With GGA-PBE, we obtain for tetragonal ordered Pt3Ge0.5Si0.5 [P4/mmm] (pressure: 1.5 GPa) a density of states within about 0.2 eV of the Fermi level of 0.366 states/eV per atom. Calculations on tetragonal Cu3Co3Fe2 [P4mm] (+3.6% isotropic strain within the (001) plane) with DFT-LDA yield a density of states within about 0.2 eV of the Fermi level of 0.803 states/eV per atom, a spin polarisation near the Fermi level of -57.58 % and a largest spin moment on one atom of 2.752 μB. With SCAN, we obtain for monoclinic HfSi2O6 [C2] (+1.6% isotropic strain within the (001) plane) a volume of 15 Å³ per atom. With GGA-PBE, we obtain for orthorhombic Al6Mn [Cmcm] (+2.25% isotropic strain within the (001) plane) a longest distance from Al to its first shell of neighbours of 3.047 Å and a strain normal to the (001) plane of -1.549 %. With PET-MAD-S 1.6 (machine-learned potential), we obtain for rhombohedral YNaSeTe [R3m] a lowest optical phonon at the zone centre (negative if imaginary) of 105.2 cm⁻¹. Calculations on hexagonal ZnSiN2 [P-6m2] with MACE-MPA-0 (machine-learned potential) (remark: doubtful: it includes the strain energy of another functional's geometry) yield a formation energy of 0.3 eV per atom. Calculations on orthorhombic ordered W0.25Mo0.75Te2 [Pmm2] (-0.8% isotropic strain within the (010) plane) with rev-vdW-DF2 yield a theoretical smallest direct gap of 0.768 eV. With GGA-PBEsol, we obtain for trigonal CuPdCo [P-3m1] a magnetic moment of 0.7 μB per atom. With DFT-LDA, we obtain for a sheet of In2TaNbP4Br4 (remark: doubtful) an ionization energy of 6.1 eV. With r2SCAN meta-GGA, we obtain for orthorhombic Cu3Ir [Cmmm] (pressure: 4 GPa) a lattice constant a of 2.669 Å, a lattice constant b of 4.379 Å, a lattice constant c of 8.492 Å, a density of 12.81 g/cm³, a mean distance to the nearest neighbour of 2.463 Å and a shortest distance from Ir to its first shell of neighbours of 2.564 Å. With GGA-PBE, we obtain for hexagonal MoAs [P6_3/mmc] (cell parameters taken from CrAs) a density of states within about 0.2 eV of the Fermi level of 1.141 states/eV per atom and a mean Fermi velocity of 3.208 10⁵ m/s. Calculations on tetragonal Ti2PbSrO6 [I-42m] with GGA-PBE yield a theoretical smallest direct gap of 1.962 eV. Calculations on monoclinic ordered NbAs0.25P0.75 [C2] with r2SCAN meta-GGA yield a density of states within about 0.2 eV of the Fermi level of 0.111 states/eV per atom. Calculations on 15R-ZnS [R3m] with GGA-PBE yield a static dielectric constant of 9. In the lab, ZnS (sphalerite, F-43m) shows a static permittivity of 8. With GGA-PBE, we obtain for monoclinic Co3LiNa2O6 [C2/m] (-1.5% isotropic strain within the (001) plane) a longest distance from O to its first shell of neighbours of 1.979 Å and a strain normal to the (001) plane of 1.327 %. Calculations on monoclinic SnGa3 [Cm] with BLYP yield a volume of 27 Å³ per atom. With HSE06@PBE, we obtain for trigonal ordered MoS1.5Te0.5 [P3m1] (-3% isotropic strain within the (0001) plane) a theoretical smallest direct gap of 1.657 eV. Calculations on rutile SnO2 [P42/mnm] (-3% uniaxial strain along [001]) with GGA-PBE yield a lowest optical phonon at the zone centre (negative if imaginary) of 104.7 cm⁻¹. With HSE06 hybrid DFT, we obtain for hexagonal K3Sb (pressure: 4.5 GPa) a theoretical band gap of 1.4 eV. As measured, K3Sb (hexagonal, Na3As type, P63/mmc) has a band gap of 1.1 eV (n-type). Calculations on WMoO6 [P21/m] (+2% biaxial strain in the (001) plane) with rVV10 yield a lattice constant a of 3.952 Å, a lattice constant b of 3.820 Å, a lattice constant c of 13.80 Å, a density of 5.991 g/cm³, a mean distance to the nearest neighbour of 1.795 Å and a shortest distance from Mo to its first shell of neighbours of 1.693 Å. With HSE06@PBE, we obtain for monoclinic In2Ge2O7 (-1% [010] uniaxial strain) a theoretical band gap of 3.8 eV. In experiments on unstrained In2Ge2O7 (C2/m), the band gap is 4.43 eV. With GGA-PBE, we obtain for tetragonal ZrHf2CN2 [I4/mmm] (-0.8% isotropic strain within the (001) plane) a density of states within about 0.2 eV of the Fermi level of 0.244 states/eV per atom, an energy relative to the unstrained cell of 3.191 meV/atom and a mean in-plane stress, positive in tension of -5.083 GPa. With PBE+U, we obtain for tetragonal TaVLiO4 [P4_322] a formation energy of -2.8 eV per atom. With r2SCAN meta-GGA, we obtain for tetragonal ordered Sc0.5In0.5N [P4/mmm] a lowest optical phonon at the zone centre (negative if imaginary) of 158.6 cm⁻¹ and a mean electronic relative permittivity of 8.867. With DFT-LDA, we obtain for monoclinic InSc2N3 [C2/m] a volume of 11 Å³ per atom. With GW (G0W0 from PBE), we obtain for SnPtS4 [P-3m1] (-1% biaxial strain in the (0001) plane) a theoretical smallest direct gap of 2.066 eV. Calculations on beta-NaS (-3% isotropic strain within the (11-20) plane) with HSE06@PBE yield a theoretical band gap of 2.4 eV. Calculations on cubic NiS [Fm-3m] (+0.5% isotropic strain within the (001) plane) with GGA-PBEsol yield a density of states at the Fermi level of 0.653 states/eV per atom, a mean Fermi velocity of 6.932 10⁵ m/s, an energy relative to the unstrained cell of 0.487 meV/atom and a mean in-plane stress, positive in tension of 1.642 GPa. Calculations on rock-salt HfN (+2.25% isotropic strain within the (001) plane) with GGA-PBE yield a lowest optical phonon at the zone centre (negative if imaginary) of 416.7 cm⁻¹. Calculations on monoclinic CuMg3O4 [C2/m] with PBE+D3(BJ) yield a largest spin moment on one atom of 0.722 μB. Calculations on rock-salt AlAs [Fm-3m] with GGA-PBE (remark: without LO-TO splitting) yield a highest zone-center phonon of 175 cm⁻¹. In experiments on AlAs (zinc blende, F-43m), the highest zone-centre phonon is 363 cm⁻¹ (Raman). With SCAN, we obtain for tetragonal WHf5N6 [P4/mmm] a density of states within about 0.4 eV of the Fermi level of 0.355 states/eV per atom.